| Crystal | Space group | System | experiment | Theory | Remark | Volume [Å³/atom] |
|---|---|---|---|---|---|---|
| SrOs2O6 | P-31m, No. 162 | - | - | r²SCAN | - | 14 |
| Ba2SiO4 (barium orthosilicate) | I4/mmm, No. 139 | - | Ba2SiO4 (Pnma): volume 15.84 Å³/atom (diffraction) | HSE | - | 14 |
| AgF (silver fluoride) | P6_3/mmc, No. 194 | (0001) biaxial strain, ε = +1.2% | unstrained AgF (Fm-3m): volume 14.89 Å³/atom (diffraction) | HSE | doubtful: it relaxed to a cell whose proportions differ from the given one's by over 8% | 15 |
| LaZn2Ga3 | P6/mmm | - | - | BLYP | - | 21 |
| AgCd2GaO4 | I-42m, No. 121 | - | - | MACE-MPA-0 (machine-learned potential) | - | 16 |
| Sc2In3YN6 | C2/m, No. 12 | - | - | r2SCAN+D3(BJ) | - | 12 |
| MgY2GeO6 | R-3 | - | - | GGA-PBEsol | - | 11 |
| Pb3Sn3SeS5 | Cm, No. 8 | (100) biaxial strain, ε = -0.75% | - | GGA-PBEsol | - | 25 |